First-principles data

Task: estimate the M05 result for Ni substituting for Zn (site 1 of 4) in CdZn7O8 (Amm2) (1 in 14).
Answer: computed largest energy gap near the Fermi level 2.874 eV, computed HOMO-LUMO energy gap ΔE_HL 2.874 eV, total magnetization of the cell 2 Bohr magnetons and largest atomic spin magnetic moment 1.677 Bohr magnetons

Q: What does hybrid DFT (HSE06) give for a gold-for-silicon substitution in α-cristobalite silica (6.25% Au-doped)?
A: The computed largest energy gap near the Fermi level is 3.272 eV, the computed HOMO-LUMO energy gap ΔE_HL is 1.238 eV, the total magnetization of the cell is 1 Bohr magnetons and the largest atomic spin magnetic moment is 0.316 Bohr magnetons.
In experiments on undoped SiO2 (phase not stated), the band gap is 8.8 eV (approximate value).

Q: What does DD-r2SCANH give for a neutral vacant arsenic site in monoclinic Al₅P₃As₂ (No. 5) (30-atom host supercell) (remark: doubtful)?
A: The computed largest energy gap near the Fermi level is 1.014 eV.

Q: What does DFT-PBEsol give for I substituting for Se (5-fold site) in KZrSe2F (P21/m) (1 in 16)?
A: The computed largest energy gap near the Fermi level is 1.043 eV and the computed HOMO-LUMO energy gap ΔE_HL is 0.000 eV.

Q: What does GAM give for a neutral S vacancy (next to 1 Al, 2 Cd and 1 Cu) in CuCdAlS3 (Cm) (36-atom cell)?
A: The computed largest energy gap near the Fermi level is 0.948 eV and the computed HOMO-LUMO energy gap ΔE_HL is 0.948 eV.

Q: What does hybrid DFT (HSE06) give for orthorhombic H₂MnOCl₂ (No. 62)?
A: The computed largest energy gap near the Fermi level is 4.853 eV, the computed HOMO-LUMO energy gap ΔE_HL is 4.853 eV and the largest atomic spin magnetic moment is 4.389 Bohr magnetons.

Q: What does hybrid DFT (HSE06) give for chalcopyrite CdSiAs2 (I-42d)?
A: The computed largest energy gap near the Fermi level is 1.460 eV and the computed HOMO-LUMO energy gap ΔE_HL is 1.460 eV.
In the lab, it shows a band gap of 1.55 eV.

Q: What does v2-sregTM give for Hf substituting for Nb in LiNbCoAl (F-43m) (1 in 16)?
A: The computed largest energy gap near the Fermi level is 0.584 eV and the computed HOMO-LUMO energy gap ΔE_HL is 0.000 eV.